Simulation summary

| crystal | space group | case | theory | atomic volume [Å3/atom] | experiment |
|---|---|---|---|---|---|
| ordered In₀.₅Ga₀.₅N | No. 156 | -1.2% uniaxial strain along [1-100] | PBE | 13.8 | - |
| ZnTe | No. 194 | - | MACE-MPA-0 (machine-learned potential) | 24.2 | ZnTe (F-43m): volume 28.08 Å³/atom (diffraction) |
| HfSi₂O₆ | No. 21 | - | PBE | 17.0 | - |
| TiSi₂ | No. 71 | - | PET-OMAD-S (machine-learned potential) | 13.8 | TiSi2 (Fddd): volume 14.14 Å³/atom (diffraction) |
| MnRu₃ | No. 123 | - | PET-OMat-S (machine-learned potential) | 13.2 | - |
| NiCuSe₂S₂ | No. 10 | +0.5% uniaxial strain along [001] | PBEsol | 16.7 | - |
| cubic ReO3 | Pm-3m | at 5 GPa | SCAN | 12.8 | ReO3 (Pm-3m) at ambient pressure: volume 13.02 Å³/atom (diffraction) |
| In3ScN4 | R3m | - | CHGNet 0.3.0 (machine-learned potential) | 15.8 | - |
| La₂ScAlO₆ | No. 123 | at 3 GPa | PET-OMat-S (machine-learned potential) | 12.1 | - |
| ordered Ta₀.₂₅Nb₀.₇₅C | No. 47 | -1.5% uniaxial strain along [001] | PBEsol | 10.9 | - |
| ordered Hf₀.₅Ti₀.₅N | No. 123 | - | PBEsol | 10.5 | - |
| cubic BaSnO₃ | No. 221 | +1% uniaxial strain along [111] | CHGNet 0.3.0 (machine-learned potential) | 14.7 | unstrained BaSnO3 (Pm-3m): volume 13.87 Å³/atom (diffraction) |
| rock-salt ZrN | - | +1% uniaxial strain along [110] | PBEsol | 11.8 | unstrained ZrN (Fm-3m): volume 11.99 Å³/atom (diffraction) |
| Ho₃FeB₇ | No. 63 | - | PBE | 11.2 | - |
| Ba2ZrTiO6 | P4/mmm | -1.6% uniaxial strain along [001] | rigid-ion Morse (force field) | 13.7 | - |
| CrN | No. 187 | - | PBEsol | 7.8 | CrN (Fm-3m): volume 8.92 Å³/atom (diffraction) |
| VPtSe₄ | No. 12 | - | PBE+D3(BJ) | 20.0 | - |
| HfCrN₂ | No. 164 | - | MACE-MPA-0 (machine-learned potential) | 10.7 | - |
| FeCo₂Si₆ | No. 164 | +1% uniaxial strain along [0001] | PBEsol | 12.6 | - |
| GaAl2BN4 | Cm | - | PBE | 9.7 | - |
| rutile GeO₂ | No. 136 | -1% biaxial strain in the (100) plane | rigid-ion Morse (force field) | 9.3 | unstrained GeO2 (P42/mnm): volume 9.26 Å³/atom (diffraction) |
| MnGeO₃ ilmenite | - | +2.4% biaxial strain in the (0001) plane | rigid-ion Morse (force field) | 10.9 | unstrained MnGeO3 (Pbca): volume 12.07 Å³/atom (diffraction) |
| NaLiTe2 | P63/mmc | +1.5% biaxial strain in the (0001) plane | PBEsol | 28.1 | - |
| TiNbSiGe | Pmmm | - | PBEsol | 15.5 | - |
| Ta₈C₅ | No. 166 | +1.5% uniaxial strain along [0001] | MACE-MPA-0 (machine-learned potential) | 13.1 | - |
| TaWN₂ | No. 156 | +2% biaxial strain in the (11-20) plane | PBE | 12.7 | - |
| ZrSi₂O₆ | No. 5 | - | PET-MAD-S 1.6 (machine-learned potential) | 15.5 | - |
| In₃P₂As | No. 156 | - | revPBE+D3(BJ) | 26.6 | - |
| Nb₂CS | No. 26 | at 4.5 GPa | r2SCAN | 14.7 | - |
| body-centered tetragonal Sn | No. 139 | - | PBEsol | 26.4 | volume 29.51 Å³/atom (diffraction) |
| MnCoPtNi | Pmmm | -1.5% biaxial strain in the (100) plane | MACE-MPA-0 (machine-learned potential) | 12.7 | - |
| KCu₂TaSe₄ | No. 40 | -1% biaxial strain in the (010) plane | PBEsol | 24.5 | unstrained KCu2TaSe4 (Ama2): volume 25.52 Å³/atom (diffraction) |